Computed values

Q: What does PET-MAD-S 1.6 (machine-learned potential) give for V_Zr⁰ in ZrTiSi2 in Pmn2_1, no. 31 (32-atom simulation cell, with respect to the elemental phases)?
A: The energy of formation is 3.8 eV.

Task: estimate the DFT (LDA) result for fcc Ni (111) (4.1-Å-thick slab).
Answer: WF 5.3 eV
Experimentally, the (111) surface of Ni (Fm-3m) has a work function of 5.22 eV (fcc, single crystal, (111) face, thermionic emission).

Task: estimate the DFT-PBEsol result for InGaScAlO6 in Cm, no. 8.
Answer: orientationally averaged effective hole mass (harmonic average) 2.093 m_0

Q: What does DFT-PBE give for MgZnTe2 (11-20) in R3m, no. 160 (4.4-Å-thick slab) (remark: doubtful: it includes the strain energy of another functional's geometry)?
A: The surface formation energy is 0.3 J m-2.

Q: What does DFT (r2SCAN) give for a 2D sheet of MoSSe (biaxially strained in-plane by +1%) (remark: doubtful)?
A: The ionization potential is 5.5 eV.

Q: What does PET-OMat-S (machine-learned potential) give for the (010) surface of PtNiGe2 in Pmc21 (17.9 Å film)?
A: The surface formation energy is 1.4 J m-2.

Task: estimate the RPBE result for a (11-20) slab of GaAlN2 (film thickness ~8 Å).
Answer: calculated band gap Eg 2.2 eV

Task: estimate the MACE-MPA-0 (machine-learned potential) result for a 2D sheet of IrRh3As4I4.
Answer: ΔHf -0.1 eV per atom

Q: What does PET-MAD-S 1.6 (machine-learned potential) give for Al6P3Sb2As in Pm?
A: The longitudinal wave velocity of the polycrystalline aggregate is 5.881 km/s, the transverse wave speed cT in a polycrystalline solid is 3.361 km/s and the ΘD (elastic) is 387.2 K.

Task: estimate the DFT-PBE result for Al_Si (site 4 of 4) in Zr3Si5C8 in P-4, no. 81 (site fraction 1/10).
Answer: calculated energy separation between the highest filled and lowest empty states 0.000 eV

Task: estimate the DFT-PBE result for BiSb3Se2Te4 (010) in Cm, no. 8 (8.4-Å-thick slab).
Answer: mean nearest-neighbour distance 2.728 Å, film thickness (nucleus to nucleus) 11.09 Å and minimum distance between any two atoms 2.592 Å

Task: estimate the HSE06@PBE result for a (101) slab of stishovite (SiO2) in P4_2/mnm, no. 136 (9.0-Å-thick slab).
Answer: calculated minimum direct band gap 5.765 eV
In experiments on bulk SiO2 (P42/mnm), the optical gap is 8.75 eV (single crystal, 290 K, optical absorption threshold).